{"compound": "ZnTl₆Cl₈", "space_group": "Fm3̄m", "method": "Boltzmann equation in the hybrid HSE06", "phonon ⟨Γ/ω⟩ at 300 K (HSE06, BTE) [%]": 56.24}
{"compound": "Zr₅HfN₆", "space_group": "C2/m", "method": "r2SCAN", "minimum ħω_p over polarizations [eV]": 7.55, "second-highest principal plasma energy divided by the highest": 0.97, "α_sol (flat surface) [%]": 10, "T_vis (daylight, 10 nm thick film) [%]": 65, "localized surface plasmon resonance quality factor −ε1/ε2 at 633 nm": 9.63, "power reflection coefficient at 633 nm [%]": 95}
{"compound": "ReNaO₄", "space_group": "I4₁/a", "method": "r2SCAN", "bulk elastic modulus [GPa]": 32}
{"compound": "SnS", "space_group": "Pnma", "system": "temperature: 300, carriers: holes, doping: 19", "method": "AMSET in r2SCAN with spin-orbit coupling", "AMSET thermopower at 300 K for 10¹⁹ cm⁻³ hole doping [uV/K]": 219}
{"compound": "L10 IrMn", "method": "r2SCAN", "modulus of rigidity [GPa]": 151, "modulus of elasticity in tension [GPa]": 369}
{"compound": "CuVP₂O₈", "space_group": "P1̄", "method": "r2SCAN+U", "integrated molar absorption coefficient of the strongest IR line [km/mol per formula unit]": 3214, "total IR intensity per unit volume [km/mol per Å³]": 110.50, "relative contribution of the strongest band to the total infrared intensity [%]": 22, "maximum zone-center phonon frequency without the nonanalytic correction [1/cm]": 1180}
{"compound": "stannite-type CdCu₂SiTe₄", "method": "DD-r2SCANH with spin-orbit coupling", "theoretical band gap [eV]": 1.04}
{"compound": "Zn₂Zr", "space_group": "P6₃/mmc", "method": "r2SCAN", "average volume per atom [Å^3/atom]": 16.6, "lab value": "Zn2Zr (Fd-3m): volume = 16.86 Å³/atom (diffraction)"}